DFT results

trigonal potassium hexafluoroplumbate (space group P-3m1) by r2SCAN0 -> calculated band-gap energy 7.04 eV
tetragonal LaTeCl (space group P4/nmm) by an optimally tuned hybrid with spin-orbit coupling -> calculated band-gap energy 1.18 eV
tetragonal YBe₂VN₄ (space group I-42m) by DFT-HSE06 -> calculated band-gap energy 3.35 eV
monoclinic GeAsTe₃ (space group P2₁/m) by r2SCAN+rVV10 -> calculated band-gap energy 0.00 eV
Cs4PbSi3 (space group P-43n) by DD-RSH-CAM with r2SCAN's spin-orbit coupling -> calculated band-gap energy 2.18 eV
Si3B4O12 (space group P1) by DFT-HSE06 -> calculated band-gap energy 8.01 eV
orthorhombic KInAs₄ (space group Fdd2) by DFT-r2SCAN -> calculated band-gap energy 0.57 eV
wolframite-type GaTaO4 (space group P2/c) by DFT-HSE06 -> calculated band-gap energy 5.17 eV; vs experiment: band gap = 4.61 eV (powder, diffuse reflectance)
tetragonal HgP₂ (space group I4₁22) by DFT-HSE06 -> calculated band-gap energy 0.00 eV
orthorhombic PtGeS (space group Pca2₁) by DFT-HSE06 -> calculated band-gap energy 1.42 eV
GdBiCr2O6 (space group Pmc21) by DFT-r2SCAN -> calculated band-gap energy 2.50 eV
tetragonal La₂BeB₂O₇ (space group P-42₁m) by DFT-HSE06 -> calculated band-gap energy 6.55 eV
tetragonal ordered Cd₀.₅Zn₀.₅Sb₁.₅As₀.₅ (space group P4₁) by DFT-HSE06 -> calculated band-gap energy 0.74 eV
cubic SbS₂ (space group Fd-3m) by r2SCAN+rVV10 -> calculated band-gap energy 0.00 eV
tetragonal In₃As₂P (space group I-4m2) by r2SCAN+rVV10 -> calculated band-gap energy 0.41 eV; vs experiment: In3As2P (alloy, F-43m): band gap = 0.7 eV (0 K, transmission edge and photoluminescence)
(OF2)(PF5) (space group C2/m) by DFT-HSE06 -> calculated band-gap energy 6.11 eV